DFT results

Task: estimate the rigid-ion Morse (force field) result for nickel(II) oxide (NiO) in R$\bar{3}$m (+1.2% uniaxial deformation along [0001]).
Answer: volume 9.2 Å³ per atom
As measured, unstrained NiO (Fm-3m) has a volume of 9.08 Å³/atom (diffraction).

Task: estimate the WC result for IrCu$_2$Al$_3$ intermetallic in Fmm2.
Answer: density of states within about 0.2 eV of the Fermi level 0.331 states/eV per atom